Computed values

| compound | space group | case | theory | remark | result | measured |
|---|---|---|---|---|---|---|
| 1T-platinum ditelluride | - | +2% biaxial strain in the (10-10) plane | LDA | doubtful | average electron speed at the Fermi level 5.374 10⁵ m/s | - |
| AuGaSe2 | R3m, No. 160 | - | MACE-MPA-0 (machine-learned potential) | - | E_form -0.3 eV/atom | - |
| Tl2SnCl6 (thallium hexachlorostannate) | Fm-3m, No. 225 | at 1 GPa | CHGNet 0.3.0 (machine-learned potential) | - | minimum optical phonon frequency ω_min at the Γ point (imaginary modes negative) -42.19 cm⁻¹ | - |
| gray tin (tin) | - | - | SevenNet-0 (machine-learned potential) | - | atomic volume 37 Å^3/atom | volume 34.19 Å³/atom (diffraction) |
| Hg4SSe3 | Cm, No. 8 | - | MACE-MPA-0 (machine-learned potential) | - | minimum optical phonon frequency ω_min at the Γ point (imaginary modes negative) 19.27 cm⁻¹ | - |
| CdMn3Te4 | P-3m1, No. 164 | no spin | vdW-DF-C09 | doubtful: it includes the strain energy of another functional's geometry | energy relative to the FM-initialized state 436.7 meV per Mn atom | - |
| LuScB2S6 | R-3, No. 148 | - | PBEsol | - | electron effective mass 0.92 m_0 | - |
| LaYSc2O6 | Fm-3m, No. 225 | - | PBEsol | - | calculated lowest direct bandgap 2.459 eV | - |
| GaAlAsSb | P3m1, No. 156 | +1.2% uniaxial strain along [1-100] | PET-MAD-S 1.6 (machine-learned potential) | - | minimum optical phonon frequency ω_min at the Γ point (imaginary modes negative) 56.21 cm⁻¹ | - |
| Nb4Cr4CN3 | Amm2, No. 38 | - | SevenNet-0 (machine-learned potential) | - | minimum optical phonon frequency ω_min at the Γ point (imaginary modes negative) 88.44 cm⁻¹ | - |
| GaAlN2 | Pmc2_1, No. 26 | -1% uniaxial strain along [010] | r2SCAN | - | calculated lowest direct bandgap 3.611 eV | - |
| Pb2TiSnO6 | P4mm, No. 99 | - | rVV10 | - | compression modulus 75 GPa | - |
| CuAu-ordered Ga2PAs | P-4m2, No. 115 | -2% biaxial strain in the (001) plane | PBEsol | - | minimum optical phonon frequency ω_min at the Γ point (imaginary modes negative) 79.69 cm⁻¹ | - |
| Cs5Cd2As3 | I4/mmm, No. 139 | - | r2SCAN | - | calculated energy gap 0.0 eV | - |
| MnIn2O4 | Fd-3m, No. 227 | -1.5% biaxial strain in the (001) plane | AM05+U | - | magnetic moment 0.0 μB per atom | - |
| GeSiO4 | Cmmm | -2% biaxial strain in the (001) plane | GW (G0W0 from PBE) | - | calculated energy gap 5.7 eV | - |
| SrPbHf2O6 | P4/mmm, No. 123 | - | r2SCAN | doubtful | directionally averaged hole effective mass (harmonic mean) 1.559 m_0 | - |
| Ga2Al2SiO8 | Cm, No. 8 | - | r2SCAN | - | directionally averaged hole effective mass (harmonic mean) 3.726 m_0 | - |
| HfTa3Nb2N6 | P3m1, No. 156 | - | PW91 | doubtful: it includes the strain energy of another functional's geometry | E_form -1.1 eV/atom | - |
| Mg4As2O9 | P-3, No. 147 | P-3 order with 67% unlike pairs | MACE-MPA-0 (machine-learned potential) | - | atomic volume 10 Å^3/atom | - |
| MnPS3 (manganese phosphorus trisulfide) | C2/m, No. 12 | +2.4% biaxial strain in the (001) plane | rev-vdW-DF2 | - | calculated energy gap 1.0 eV | unstrained MnPS3 (C2/m): band gap 3.0 eV |
| PbSnBr4 | R-3m, No. 166 | - | r2SCAN+rVV10 | - | directionally averaged hole effective mass (harmonic mean) 2.826 m_0 | - |
| GaAlP2 | P-4m2, No. 115 | +0.75% uniaxial strain along [100] | PBE | - | atomic volume 21 Å^3/atom | - |
| sinoite (disilicon dinitride oxide) | - | +1.2% uniaxial strain along [010] | PBE | - | longest N bond length in the first coordination shell 1.747 Å; ⟨ε⊥⟩ -0.210 % | - |
| Cr2MoO9 | Cmmm, No. 65 | - | PBEsol | - | atomic volume 13 Å^3/atom | - |
| In5Al3N8 | P3m1, No. 156 | +0.8% biaxial strain in the (0001) plane | PBE | - | strain perpendicular to the (0001) plane -0.482 % | - |
| GeSi3C3Sn | P3m1, No. 156 | at 3 GPa | SevenNet-l3i5 (machine-learned potential) | - | atomic volume 14 Å^3/atom | - |
| HfTi4N5 | R-3m, No. 166 | +2% biaxial strain in the (0001) plane, other dimensions held | PET-OMAD-S (machine-learned potential) | - | strain energy Es 13.32 meV/atom; mean in-plane stress σ∥ (positive = tensile) 10.46 GPa | - |
| CuMgSe2 | R3m | +2% uniaxial strain along [0001] | PBEsol | - | atomic volume 23 Å^3/atom | - |
| 1T-titanium diselenide | P-3m1, No. 164 | at 1 GPa | PBE+D3(BJ) | - | atomic volume 20 Å^3/atom | TiSe2 (P-3m1) at ambient pressure: volume 21.60 Å³/atom (diffraction) |
| HfW2ZrO8 | P2/m, No. 10 | - | PBEsol | without LO-TO splitting | highest phonon wavenumber at q = 0 (without LO–TO splitting) 734 cm⁻¹ | - |
| NaPb | P4/mmm, No. 123 | - | PBE | - | minimum optical phonon frequency ω_min at the Γ point (imaginary modes negative) 98.88 cm⁻¹ | - |